NiCuSn4 (space group P4/mmm) by HSE12s -> mean atomic volume 21.1 A^3/atom
Nb3In (space group Pm-3n), +1% equibiaxial strain in (110) by MS-B86bl -> mean atomic volume 18.6 A^3/atom [experiment: unstrained Nb3In (Pm-3n): volume 18.64 Å³/atom (diffraction)]
Sr2ScNbO6 (space group Fm-3m) by vdW-DF2 -> m_h* (harmonic average over directions) 1.388 m₀, modulus of rigidity (Hill average) 87.99 GPa, Hill Young's modulus E_H 219.3 GPa, c11 278.1 GPa, c12 76.86 GPa
VPd5 (space group Cmmm) by SevenNet-l3i5 (machine-learned potential) (remark: without LO-TO splitting) -> highest phonon wavenumber at q = 0 (without LO–TO splitting) 206 cm⁻¹
AlO (aluminum monoxide) (space group Imm2) by DFT (PBEsol) -> lowest optical-branch frequency at the BZ center (negative for an imaginary mode) 162.9 cm⁻¹
Cs3AuCl2 (space group I4/mmm) by r2SCAN meta-GGA -> ΔE_f -1.59 eV atom⁻¹
In3AlPAs3 (space group Pmm2), P = 1 GPa by r2SCAN meta-GGA -> mean atomic volume 25.9 A^3/atom
CrHfAs2 (space group P-3m1), -1% equibiaxial strain in (0001) by HSE06 hybrid DFT -> computed band gap 0.00 eV
KLiGeCl6 (space group F-43m) by LDA+SOC (remark: without LO-TO splitting) -> highest phonon wavenumber at q = 0 (without LO–TO splitting) 332 cm⁻¹
n = 2 Ruddlesden–Popper Ba3Hf2S7 by PET-OMat-S (machine-learned potential) -> c44 25.62 GPa, Poisson's ratio (Voigt–Reuss–Hill average) 0.275, longitudinal sound velocity v_l (polycrystalline) 4.541 km/s, shear sound speed (polycrystalline) 2.529 km/s, elastic Debye temperature θ_D 280.4 K
Nb3PtN (space group Pmmm) by r2SCAN+SOC -> ΔE_f -0.72 eV atom⁻¹
Rb2Na2TiTe4 (space group C222) by DFT-LDA (remark: doubtful: it includes the strain energy of another functional's geometry) -> ΔE_f -0.87 eV atom⁻¹
TaPt3 (space group Pm-3m) by SevenNet-l3i5 (machine-learned potential) -> K_0 276 GPa
LaZrTaO6 (space group P-31c), lattice fixed to that of LaTiTaO6 by r2SCAN+D3(BJ)-ATM -> static relative permittivity 21.4
PdGaAl (space group F-43m) by SevenNet-0 (machine-learned potential) -> mean atomic volume 17.6 A^3/atom
Pb4CdTe5 (space group I4/m) by BLYP -> ΔE_f -0.42 eV atom⁻¹
Cs2Li4Br5Cl (space group I-42m), +1.2% shear strain between [100] and [001] by r2SCAN meta-GGA -> mean nearest-neighbour (NN) spacing 2.675 Å, shortest center-to-vertex distance in the Cl coordination polyhedron 2.393 Å, d_max from Cl to its first coordination shell 2.398 Å
SnGe2SiSe8 (space group P-4) by DFT (PBEsol) -> lattice constant a 5.821 Å, c lattice constant 9.733 Å, density ρ 4.651 g/cm³, mean nearest-neighbour (NN) spacing 2.349 Å
Cd4S3Te (space group R3m) by PET-OMAD-S (machine-learned potential) (remark: without LO-TO splitting) -> highest phonon wavenumber at q = 0 (without LO–TO splitting) 292 cm⁻¹
tetragonal scheelite BiVO4 (space group I41/a), +1.5% biaxial strain in the (110) plane by optB88-vdW -> mean atomic volume 13.5 A^3/atom [experiment: unstrained BiVO4 (Pbcn): volume 13.51 Å³/atom (diffraction)]
Y2ScInN4 (space group Cmmm), +1.2% equibiaxial strain in (001) by r2SCAN meta-GGA -> lowest optical-branch frequency at the BZ center (negative for an imaginary mode) 61.73 cm⁻¹
LaTaN2O (space group Pmc21) by r2SCAN meta-GGA -> electron effective mass 0.56 m₀
Na2Ga2STe3 (space group P3m1) by PBEsol+D3(BJ) -> DOS near E_F (about ±0.2 eV) 0.935 states/eV per atom
NbGa3 (space group I4/mmm), +0.8% uniaxial strain parallel to [001] by r2SCAN meta-GGA (remark: doubtful) -> ab-plane electron-phonon resistivity at 300 K 25.12 μΩ·cm, c-axis resistivity due to electron-phonon scattering at 300 K 25.80 μΩ·cm, total EPC strength λ 0.113, electronic MFP λ_e (T = 300 K) 27.92 nm